formula; space group; case; theory; remark; result; lab value
monoclinic BaNb2O6; No. 12; -0.8% uniaxial strain along [001]; HISS+SOC; -; lowest ω_opt(Γ) (< 0 if imaginary) 88.81 cm-1; -
monoclinic Na2CdSnSTe3; No. 8; on the lattice of Na2ZnSnSTe3; PET-OMat-S (machine-learned potential); without LO-TO splitting; highest Γ-point phonon frequency 309 cm-1; -
tetragonal Hf2Si3C5; No. 119; -; GGA-PBEsol; -; formation enthalpy -0.11 eV atom⁻¹; -
monoclinic YAgSn2S4; No. 10; +1% uniaxial strain along [001]; LDA; -; computed min. direct gap 0.783 eV; -
tetragonal CoRu3; No. 123; -; r²SCAN; -; cell volume per atom 12.7 Å^3/atom; -
AlAs; -; -; RPA@r2SCAN; -; formation enthalpy -0.67 eV atom⁻¹; formation enthalpy = -120 kJ/mol (298 K, thermochemical tables)
trigonal Pb3S2Se; No. 164; -; LDA; doubtful: the gap is so narrow that the bands may be inverted; electron effective mass 0.10 m_e; -
trigonal Hf2SnSe4Te2; No. 156; on the lattice of Hf2TiSe4Te2; r2SCAN+D3(BJ); -; lowest ω_opt(Γ) (< 0 if imaginary) 17.98 cm-1; -
monoclinic Si4Ge3Sn; No. 8; -2% biaxial strain in the (001) plane; GGA-PBEsol; -; "DOS within ~0.2 eV of E_F 0.056 states/eV per atom; ΔE vs. the undeformed cell 7.524 meV/atom; average in-plane normal stress (+ tensile, − compressive) -2.627 GPa"; -
pseudocubic Si3P4; No. 215; -; vdW-DF; -; lowest ω_opt(Γ) (< 0 if imaginary) 159.3 cm-1; -
Hf3ScTi4P4; I4mm; -; MACE-MPA-0 (machine-learned potential); -; "VRH shear modulus G 90.34 GPa; Young's modulus (Voigt–Reuss–Hill average) 228.9 GPa; highest phonon frequency at q = 0 for the cell used in the calculation 338.8 cm-1; ScTiP–HfTiP mixing energy (P4/nmm endmembers as reference) 3.058 meV/atom; ν_H 0.267; polycrystalline P-wave velocity 6.065 km s⁻¹"; -
BGaAl3As5; Imm2; -; GFN1-xTB (tight binding); -; "VRH shear modulus G 30.80 GPa; Young's modulus (Voigt–Reuss–Hill average) 81.44 GPa; ν_H 0.322; H_V (empirical estimate) 4.651 GPa; polycrystalline P-wave velocity 5.163 km s⁻¹; transverse elastic wave velocity in the polycrystal 2.646 km s⁻¹"; -